HSE06 gives orthorhombic zinc monoarsenide (remark: doubtful: the k-points may have missed a band edge, or a crossing of bands) a computed band gap of 1.03 eV. Experimentally, it has a band gap of 0.9 eV (diffuse reflectance). HSE06@PBE predicts that monoclinic magnesium aluminum nitride (Mg3Al2N4) [C2/c] has a computed band gap of 4.05 eV. revTPSS gives YScIn2N4 [Cm] (-1% biaxial strain in the (100) plane) a computed band gap of 1.18 eV. LAK gives rhombohedral ruthenium nickel silicide (RuNiSi4) [R-3m] (pressurized to 2.5 GPa) a computed band gap of 0.00 eV.